DFT results

Crystal  Symmetry  System  Theory  Remark  Result  lab value
hexagonal close-packed osmium  -  -  MACE-MPA-0 (machine-learned potential)  -  G_Hill 295.7 GPa; Young's modulus E in the Hill approximation 722.3 GPa; elastic tensor component C11 851.2 GPa; elastic tensor component C12 223.8 GPa; elastic tensor component C13 209.6 GPa; elastic tensor component C33 897.8 GPa  shear modulus = 275.2 GPa (single crystal, Hill average of measured single-crystal constants), Young's modulus = 620 GPa (hexagonal, 298 K), C11 = 749.5 GPa (single crystal, 300 K), C12 = 229.9 GPa (single crystal, 300 K), C13 = 217.8 GPa (single crystal, 300 K), C33 = 819.9 GPa (single crystal, 300 K)
CdCo₂Ge  #225  -  LDA  -  density of states within about 0.2 eV of the Fermi energy 0.894 states/eV per atom; average band velocity magnitude at EF 2.470 10⁵ m/s; largest local magnetic moment (spin contribution) 0.000 Bohr magnetons; spin polarisation in the vicinity of the Fermi level 18.97 %  -
AgCuTi  #156  -  PET-OMat-S (machine-learned potential)  without LO-TO splitting  highest Γ-point phonon frequency 237 cm⁻¹  -
B₂PSb  #160  +3% biaxial strain in the (0001) plane, other dimensions held  MACE-MPA-0+D3(BJ) (machine-learned potential)  -  lowest optical phonon frequency at Γ (imaginary shown as negative) 127.7 cm⁻¹  -